Y2SSe2 (P-6m2) was studied in GGA-PBEsol, where its hole mass (harmonic mean over directions) equals 0.279 m_e.

Within PBE0, orthorhombic GaB3N2P2 (Imm2, orthorhombic) (under biaxial strain of +1.6% in the (010) plane, other dimensions fixed) is found to have a computed band gap of 2.91 eV.

Within MACE-MPA-0 (machine-learned potential), hexagonal FePtNi2 (P-6m2, hexagonal) (uniaxial strain ∥ [1-100]: -2.4%) is found to have an energy relative to the unstrained cell of 4.266 meV/atom and a uniaxial stress, positive in tension of -4.647 GPa.

orthorhombic Eu2Sc2O5 (Ima2, orthorhombic) was studied in PBE+U, where its energy of formation equals -3.56 eV per atom.

trigonal NiCu2Al3 (P-3m1, trigonal) was studied in r²SCAN, where its density of states within about 0.2 eV of the Fermi level equals 0.191 states/eV per atom.

Within r²SCAN, trigonal InGa2BSb4 (P3m1, trigonal) is found to have a volume of 27.6 Å³ per atom.

Within SevenNet-l3i5 (machine-learned potential), monoclinic zirconium dioxide (P2_1/c, monoclinic) (at a pressure of 7.5 GPa) is found to have a volume of 11.6 Å³ per atom. Measurements on ZrO2 (P21/c) at ambient pressure find a volume of 11.88 Å³/atom (diffraction).

Within PET-OMat-S (machine-learned potential), cubic MgLaNi2S6 (Fm-3m, cubic) is found to have an energy of formation of -0.56 eV per atom.